Formula  Space group  Case  Theory  Remark  Result  lab value
Mn-Fe compound Mn2Fe3  Fmmm, no. 69  -  PBEsol  -  average DOS within approximately ±0.2 eV of the Fermi level 1.309 states/eV per atom; spin polarisation near the Fermi level 46.56 %; largest on-site spin moment 2.033 Bohr magnetons  -
cobalt ruthenium nickel silicide (CoRu2NiSi4)  Pm, no. 6  -  PBE  -  average DOS within approximately ±0.2 eV of the Fermi level 0.321 states/eV per atom; spin polarisation near the Fermi level 1.98 %; largest on-site spin moment 0.338 Bohr magnetons  -
AlB2Mn2 MAB phase  -  -  PBEsol  -  average DOS within approximately ±0.2 eV of the Fermi level 0.532 states/eV per atom; spin polarisation near the Fermi level 21.17 %; largest on-site spin moment 0.343 Bohr magnetons  ordered moment = 0.71 μB (for Mn, 1.6 K, neutron powder diffraction)
WMoTe4  -  sheet, +4% biaxial strain in its plane  PBEsol  doubtful  average DOS within approximately ±0.2 eV of the Fermi level 0.215 states/eV per atom  -